First-principles data

Crystal	Symmetry	Case	experimental value	Theory	Remark	Result
Al3S4	Fd-3m	-	-	DFT-PBEsol	-	lattice constant a 9.995 Å
LiLa3Ag4	Im-3m	-	-	DFT-PBEsol	doubtful: the cell and its end members may not have kept one structure	energy of mixing ΔE_mix (reference states: LiAg and LaAg, both in space group Pm-3m) 62.06 meV per atom
SrBaF₄(100) surface	Pmn2₁	d_slab = 4.0 Å	-	DFT-PBE	-	ionization potential (IP) 7.81 eV
CdLi₂SiGe₂	R3m	-	-	PET-OMat-S (machine-learned potential)	-	formation energy per atom -0.10 eV atom⁻¹
PtSc₂	Pnma	-	volume 20.24 Å³/atom (diffraction)	PET-MAD-S 1.6 (machine-learned potential)	-	cell volume per atom 20.2 A^3/atom
Ga₂In₂Se₃Te	-	As_Se defect (site 3 of 3) in a sheet, 16.7% As doping	-	DFT-PBEsol	doubtful: the moment doesn't fit the electron count, so bands are partly filled on this k-mesh	cell spin magnetic moment 0.769 μB; maximum spin magnetic moment on a single atom 0.119 μB
monoclinic HfO2	P21/c	-	-	DFT-PBEsol	-	shortest nearest-neighbor distance 2.033 Å
Ti4S4TeSe3	-	sheet	-	DFT-PBEsol	-	lattice constant a 6.873 Å; thickness between the outermost atoms 3.245 Å
Mg₂SrBa(010) surface	Cm	d_slab = 8.1 Å	-	DFT-PBE	-	work function 2.69 eV
Fe₂MoB₄	Immm	-	-	WC	doubtful: it includes the strain energy of another functional's geometry	formation energy per atom -0.47 eV atom⁻¹
In₃Au₂Sb	R3m	Zn_Au defect (next to 5 In and 3 Sb), site fraction 1/8	-	DFT-PBE	doubtful: it includes the strain energy of another functional's geometry	energy of substitution 0.54 eV
AlN	-	(10-10) film, about 8 Å thick	-	DFT-PBEsol	-	ionization potential (IP) 5.71 eV
YMg₂B₆	P2/m	Hf_Y defect, site fraction 1/4	-	DFT-PBEsol	-	average DOS within approximately ±0.4 eV of the Fermi level 0.185 states/eV per atom
alpha-CsCl(110) surface	-	d_slab = 14.1 Å	-	DFT-r2SCAN	-	surface energy γ 0.19 J m-2
Sb₄SeTe₅	Cm	two-dimensional (2D) nanosheet, thickness 1 layer	-	PBE+D3(BJ)	doubtful	harmonic mean of the directional hole effective masses 0.232 m_0
Mo₂S₃Se	Imm2	Fe_Mo defect (next to 2 S and 4 Se), site fraction 1/8	-	r2SCAN+D3(BJ)	-	cell spin magnetic moment 2 μB; maximum spin magnetic moment on a single atom 2.416 μB